Ca₃Mn₂O₇ in Cmc2₁; PBE+U; net spin moment: 0.50 Bohr magnetons per atom
L12 TaIr₃ in Pm3̄m; PBE; density: 20.82 g cm⁻³; mean nearest-neighbor separation: 2.775 Å; length of lattice vector a: 3.924 Å; ⟨d⟩ from the Ta site to its 12 NNs: 2.775 Å; vs measured: density = 20.6 g/cm³ (approximate), a = 3.889 Å (diffraction)
Ti4Si3Ge in P2/m; AM05; average DOS within approximately ±0.2 eV of the Fermi level: 0.517 states/eV per atom
Al6PAs5 in Pm; PBEsol; orientationally averaged effective hole mass (harmonic average): 0.249 m_0; shear modulus (VRH average): 40.46 GPa; isotropic Young's modulus in the Voigt–Reuss–Hill (VRH) scheme: 102.8 GPa; ν (Hill average): 0.271; Vickers hardness predicted by an empirical model: 6.109 GPa
FeSi-type RuSi in P213; AM05; theoretical E_gap: 0.21 eV; vs measured: band gap = 0.26 eV (electrical transport)
W₄SeS₇ in Cm, -1% equibiaxial strain in (100); PBE+D3(BJ); orientationally averaged effective hole mass (harmonic average): 0.707 m_0; strain energy: 3.452 meV/atom; average in-plane stress (tensile positive): -3.043 GPa
NaCuO₂ (sodium cuprate(III)) in Cmc2₁; PBE+D3; theoretical E_gap: 1.04 eV
LuLaIr₆B₄ in P6/mmm, ε = +3% along [0001], all other strain components zero; PET-OMat-S (machine-learned potential); strain energy: 11.01 meV/atom; uniaxial stress σ (positive in tension): 8.514 GPa
GeTiSe₄ in Cmmm; HSE06; theoretical E_gap: 0.00 eV
rock-salt PbSe in Fm-3m; MACE-MPA-0 (machine-learned potential); compression modulus: 44 GPa; vs measured: bulk modulus = 47.7 GPa (cubic, from elastic constants)
InGa₄P₃As₂ in R3m, +1% equibiaxial strain in (101̄0); PBEsol; V/N: 22.4 A^3/atom
CaMnN₂ in P6₃/mmc, +0.5% equibiaxial strain in (112̄0); PET-OMat-S (machine-learned potential); strain energy: 0.702 meV/atom; average in-plane stress (tensile positive): 2.096 GPa
TbCuIn in P-62m, -1.5% biaxial strain in the (0001) plane; PBEsol; length of lattice vector a: 7.243 Å; cell parameter along the c axis: 4.004 Å; density: 9.237 g cm⁻³; mean nearest-neighbor separation: 2.803 Å; minimum first-shell coordination distance d_min of In: 2.708 Å; longest center-to-vertex distance in the In coordination polyhedron: 3.295 Å
Sc₂Ge₂O₅ in P3̄m1; rev-vdW-DF2; theoretical Eg (direct): 1.043 eV
SrTiSi₂ in Pmc2₁, at a pressure of 2 GPa; PBEsol; theoretical E_gap: 0.00 eV
TiSnTe₄ in P3̄m1; PBEsol (remark: doubtful: it includes the strain energy of another functional's geometry); E_form: -0.34 eV atom⁻¹